First-principles data

Experimentally, bulk Sb2SeTe2 (alloy, R-3m) has a band gap of 0.42 eV (98 K, FTIR). A sheet of Sb2SeTe2 [P21/m] (3 layers) was studied in HSE12s, where its calculated band gap equals 0.69 eV. tetragonal Hf2Cu2Ga [P4/mbm] was studied in HISS, where its calculated band gap equals 0.00 eV. A (101) film of Sc2ZrGa2 (about 12 Å thick (on the ordered crystal's own axes)) was studied in DFT (PBEsol), where its calculated band gap equals 0.00 eV. hexagonal Ir2B3(10-10) [P6_3/mmc] (10.7 Å film) was studied in r²SCAN+D3(BJ)-ATM, where its calculated band gap equals 0.00 eV. trigonal Pb2CdSe3(10-10) [P-3m1] (14.6 Å film) was studied in vdW-DF-C09, where its calculated band gap equals 0.95 eV. monoclinic Ba4PI5(010) [C2/m] (9.7 Å film) was studied in HSE12s, where its calculated band gap equals 2.35 eV. MgSc4Ag [P4/mmm] was studied in HSE06 hybrid DFT, where its calculated band gap equals 0.00 eV. Within HSE06 hybrid DFT, rhombohedral ordered Rb0.75K0.25InSbH [R3m] is found to have a calculated band gap of 1.39 eV. NiPt3O8 [P-3m1] was studied in HSE06 hybrid DFT, where its calculated band gap equals 2.02 eV. hexagonal TaPd3(10-10) [P6_3/mmc] (14.2 Å film) was studied in HSE03, where its calculated band gap equals 0.00 eV. cubic AgInBi(110) [F-43m] (7.2 Å film) was studied in HSE03, where its calculated band gap equals 0.00 eV. Within HSE06 hybrid DFT, monoclinic Cs2K2OsO4 [C2/m] is found to have a calculated band gap of 1.95 eV. tetragonal ordered Ga0.2Al0.8P0.4As0.6 [I-4m2] was studied in r2SCAN meta-GGA, where its calculated band gap equals 1.82 eV. Within HSE06 hybrid DFT, orthorhombic La4PtPd3 [Pmm2] is found to have a calculated band gap of 0.00 eV. Within HSE12, a (001) film of CaPtH4 (about 10 Å thick (on the ordered crystal's own axes)) is found to have a calculated band gap of 2.74 eV. The (11-20) surface of BaTlAs [P3m1] (4.6 Å film) was studied in r²SCAN+D4, where its calculated band gap equals 0.00 eV. Within HSE06 hybrid DFT, orthorhombic TaNiSi(100) [Pnma] (9.2 Å film) is found to have a calculated band gap of 0.00 eV. tetragonal CuSn4 [P4/nbm] was studied in HSE06 hybrid DFT, where its calculated band gap equals 0.00 eV. Within DFT (PBEsol), a (110) film of ZrRhCuIn (about 9 Å thick, with Ag for the outermost Cu) is found to have a calculated band gap of 0.00 eV. orthorhombic TaV2Si6(001) [C222] (19.2 Å film) was studied in HSE06 hybrid DFT, where its calculated band gap equals 0.00 eV. Within EV93, hexagonal CaPtO3 [P6_322] is found to have a calculated band gap of 2.30 eV. Within DFT-LDA, the (110) surface of B2 ScIr [Pm-3m] (11.3 Å film) is found to have a calculated band gap of 0.00 eV. Within DFT-LDA, the (110) surface of Ti3NbFe2 [P4/mmm] (10.4 Å film) is found to have a calculated band gap of 0.00 eV. Within AM05, the (110) surface of SrLa2 [I4/mmm] (5.3 Å film) is found to have a calculated band gap of 0.00 eV.